Calculated properties

Task: estimate the DFT (r2SCAN) result for LiMoN2 in P63/mmc.
Answer: heat of formation -0.65 eV/atom
As measured, LiMoN2 (R3) has a formation enthalpy of -390 kJ/mol (high-temperature calorimetry).

Q: What does DFT (r2SCAN) give for the (111) surface of CuGeAsTe in Pmn21 (remark: perhaps lowered by a distortion)?
A: The specific surface energy is 0.49 J/m2.

Q: What does r2SCAN+rVV10 give for LuBi(BO3)2 in R-3?
A: The net spin moment is 0.00 μB per atom.

Q: What does BEEF-vdW against the same mixture relaxed again give for Ni2BeSi in Fm-3m (compare: mixture)?
A: The BEEF-vdW energy relative to the mixture of competing phases is -27 meV atom⁻¹.